Simulation summary

| Compound | Symmetry | Case | Functional | Remark | Result | lab value |
|---|---|---|---|---|---|---|
| Ba₂SbI | R3̄m | (0001) surface | r²SCAN | - | ionization potential 4.3 eV | - |
| Fe3O3(OH)3·H2O | P21 | - | the RPA on the spins' coupling (on r²SCAN+U's orbitals) | - | RPA energy difference ΔE = E(AFM) − E(FM) -168 meV per magnetic atom | - |
| Ni₁₆CoFe₆Si₇O₄₀ | Imm2 | - | HSE | - | calculated electronic band gap 1.6 eV | - |
| ordered K₀.₅Li₀.₅O | Cmme | - | r²SCAN | - | density ρ 2.60 g cm⁻³; energy of cohesion 3.37 eV per atom | - |
| WNi4 | I4/m | - | r²SCAN | - | volume 11 Å3/atom | volume 11.67 Å³/atom (diffraction) |
| ordered Sn₀.₁₂₅Ge₀.₈₇₅P₂ | P2/m | - | r²SCAN | - | volume 23 Å3/atom | - |
| Ag₂Cu₂O₂(SeO₃) | P1̄ | - | r²SCAN+rVV10 | - | volume 13 Å3/atom | - |
| CuMnOSe | P2₁/c | - | r²SCAN+rVV10 | - | ΔH_f -1.0 eV per atom | - |
| Si2Te3 | P1 | - | rev-vdW-DF2 | - | total magnetic moment per atom 0.0 μB per atom | - |
| HfNbFe₃Cu | R3m | - | r²SCAN | - | density ρ 10.00 g cm⁻³; signed distance to the hull of all other phases (positive above) 81 meV/atom; energy of cohesion 5.17 eV per atom; total density of states (TDOS) at E_F 0.69 per eV per atom | - |
| V₂W₂O₉ | R3̄c | - | HSE | - | calculated electronic band gap 1.8 eV | - |
| CuWNO₆ | P2₁/c | - | r²SCAN+rVV10 | - | density ρ 5.85 g cm⁻³; signed distance to the hull of all other phases (positive above) 51 meV/atom; energy of cohesion 5.09 eV per atom | - |
| BePdW₂O₈ | P4₂/m | (100) surface | r²SCAN | may be polar | surface formation energy 0.5 J/m2 | - |
| Ta₃N₂ | C2/m | - | r²SCAN | - | total magnetic moment per atom 0.0 μB per atom | - |
| SbI₃F₆ | C2 | - | G0W0 with spin-orbit coupling | - | calculated electronic band gap 3.5 eV | - |
| Nb3SbS6 | P63/mcm | - | r²SCAN+rVV10 | - | ΔH_f -1.1 eV per atom | - |
| Sr2NiO4 | Fd-3m | - | r²SCAN | - | calculated electronic band gap 0.0 eV | - |
| YNiInO₅ | Pbam | no spin | r²SCAN+U | - | ΔH_f -2.1 eV per atom | - |
| pyrochlore Lu₂V₂O₇ | Fd3̄m | - | r²SCAN | - | total magnetic moment per atom 0.2 μB per atom | saturation moment per atom 0.169 μB (pyrochlore, 4.2 K) |
| V₃AlBi | I4/mmm | - | r²SCAN+rVV10 | - | calculated electronic band gap 0.0 eV | - |
| Sc₃TiMnP₅ | P3m1 | - | r²SCAN+rVV10 | - | ΔH_f -1.4 eV per atom | - |
| BiFeInTe₄ | P3m1 | - | r²SCAN+rVV10 | - | volume 32 Å3/atom | - |
| Ho₄Os₇Si₆ | Im3̄m | - | r²SCAN | - | volume 16 Å3/atom | - |
| LaY₂P₃ | Immm | - | r²SCAN+rVV10 | - | ΔH_f -1.8 eV per atom | - |